Calculated properties

Formula & Space group & Case & Method & Remark & Result & measured \\
\hline
tetragonal Pd4Ni5 (110) surface & I4/mmm & 11.0 Å film & DFT (PBEsol) & - & net magnetic moment μ 0.57 μ_B/atom & - \\
Ti6Bi2N & - & thin film exposing the (0001) face, about 14 Å thick (on the ordered crystal's own axes), with Sb for the outermost Bi & BEEF-vdW & doubtful: the cells may be in different spin or electronic states, so their differences needn't come from the stated change & mean density of states in a window of roughly ±0.2 eV centred on E_F 1.212 states/eV per atom & - \\
monoclinic IrP2 (010) surface & P21/c & 5.8 Å film & DFT (PBEsol) & - & ionization potential 5.32 eV & - \\
La3Y2ScO6 & C2/m & - & B3PW91 & doubtful: it includes the strain energy of another functional's geometry & excess enthalpy over a mechanical mixture of R-3m LaYO2 and R-3m LaScO2 4.799 meV atom⁻¹ & - \\
Pt3SSe2Te3 & Cm & neutral Se-on-Te antisite (site 1 of 3), 27-atom cell & DFT (LDA) & - & mean density of states in a window of roughly ±0.4 eV centred on E_F 0.320 states/eV per atom & - \\
rhombohedral RhPt2Al4 & R-3m & - & hybrid DFT (HSE06) & - & mean density of states in a window of roughly ±0.2 eV centred on E_F 0.113 states/eV per atom & - \\
orthorhombic Ti2NbGe6 (001) surface & C222 & 13.5 Å film & hybrid DFT (HSE06) & doubtful: it includes the strain energy of another functional's geometry & surface energy γ 1.83 J m-2 & - \\
Zr5N2 & P-1 & neutral N vacancy, 28-atom cell, N-rich & MACE-MPA-0 (machine-learned potential) & - & E_form 3.89 eV & - \\
alpha-PbO2-type GeO2 & - & Se(Ge) center, 1 in 8 & HISS & - & theoretical max. energy gap near E_F 4.217 eV; theoretical energy separation between the highest filled and lowest empty states 4.217 eV & undoped GeO2 (rutile, P42/mnm): band gap = 4.68 eV \\
ullmannite-type IrSbS (001) surface & - & 12.1 Å film & hybrid DFT (HSE06) & - & ionization potential 5.33 eV & - \\
tetragonal Fe5Ir4 & I4/mmm & - & MACE-MPA-0 (machine-learned potential) & not the ground state & Voigt–Reuss–Hill shear modulus 104.9 GPa; Hill-averaged Young's modulus 267.0 GPa; elastic modulus C11 348.1 GPa; elastic modulus C12 94.35 GPa; elastic modulus C13 152.2 GPa; elastic modulus C33 272.2 GPa & - \\
orthorhombic MgTa2N4 & Cmcm & neutral V(N) center (next to 4 Ta), 42-atom cell, from the pure elements & r2SCAN+D3(BJ) & - & E_form 2.79 eV & - \\
2H-TaSe2 & P63/mmc & Gd(Ta) center, 1 in 8 & rVV10 & - & length of lattice vector a 3.565 Å; c 13.03 Å; avg. dopant–NN distance (6 neighbors) 2.805 Å; relative change in volume per atom 3.482 % & - \\
triclinic LiC2HO2 (010) surface & P-1 & 9.4 Å film & vdW-DF-C09 & - & CBM depth below vacuum 3.27 eV & - \\
Gd3YSc4O12 & Pm & - & PBEsol+SOC & - & net magnetic moment μ 1.04 μ_B/atom & - \\
orthorhombic TaTi2Fe3As3 & Amm2 & - & PET-OMat-S (machine-learned potential) & - & formation energy -0.54 eV atom⁻¹ & - \\
Bi3InSe6 & P21/m & (010) surface, 6.2 Å film & hybrid DFT (HSE06) & - & theoretical electronic band gap 1.83 eV & Bi1.5In0.5Se3 (alloy, R-3m): band gap = 0.6 eV (film, optical) \\
tetragonal YAuO (100) surface & P4/nmm & 7.6 Å film & DFT (PBEsol) & - & ionization potential 3.93 eV & - \\
orthorhombic In7AlPAs7 & Pmm2 & neutral V(As) center (site 2 of 7), 32-atom cell & hybrid DFT (HSE06) & - & theoretical max. energy gap near E_F 0.466 eV; theoretical energy separation between the highest filled and lowest empty states 0.000 eV & - \\
orthorhombic MgCN2 (010) surface & Pnma & 4.9 Å film & HISS & - & CBM depth below vacuum 1.46 eV & - \\
tetragonal Y2IrIn (110) surface & P4/mmm & 7.3 Å film & HISS & doubtful: it includes the strain energy of another functional's geometry & surface energy γ 1.15 J m-2 & - \\
tetragonal LaRuRhAs2 & I-4m2 & neutral V(La) center, 25-atom cell & DFT (r2SCAN) & - & average outward displacement of the defect's nearest neighbors 0.008 Å; largest displacement magnitude among host-lattice atoms 0.094 Å & - \\
YRhAl4Ge2 & R-3m & neutral Rh-on-Ge antisite, 32-atom cell, from the pure elements & rev-vdW-DF2 & doubtful: it includes the strain energy of another functional's geometry & E_form 0.19 eV & - \\
Pb2TiRuO6 & Pm & - & SCAN+rVV10 & - & formation energy -1.81 eV atom⁻¹ & - \\
tetragonal SrAg2GeSi (100) surface & I4mm & 4.4 Å film & PET-OMat-S (machine-learned potential) & - & surface energy γ 0.78 J m-2 & - \\
V4AgTe8 & I-4m2 & neutral Te vacancy (4-fold site), 26-atom cell & PBEsol+DMFT & - & highest long-lived on-site d-electron moment in the paramagnetic (PM) phase 1.837 Bohr magnetons; largest instantaneous d-shell magnetic moment 2.486 Bohr magnetons & - \\
Ca2HfPbO6 & P21/c & (010) surface, 11.6 Å film & DFT (PBEsol) & - & surface energy γ 1.19 J m-2 & - \\
rhombohedral Cu3Al4 & R3m & - & DFT (PBEsol) & - & cell volume per atom 13.8 A^3/atom & - \\
monoclinic Hf3PtS4Te4 & P2/m & - & rVV10 & - & formation energy -0.86 eV atom⁻¹ & - \\
tetragonal Ca2Au4AgGa3 & P-4m2 & neutral V(Ga) center (8-fold site), 30-atom cell & hybrid DFT (HSE06) & - & mean density of states in a window of roughly ±0.4 eV centred on E_F 0.334 states/eV per atom & - \\
orthorhombic Ni8Sn2Sb (001) surface & Immm & 10.9 Å film & hybrid DFT (HSE06) & - & electron work function 4.52 eV & - \\
monoclinic MgCd2Zn2S5 & Cm & - & GAM & - & hole effective mass (harmonic mean over directions) 0.546 m₀ & - \\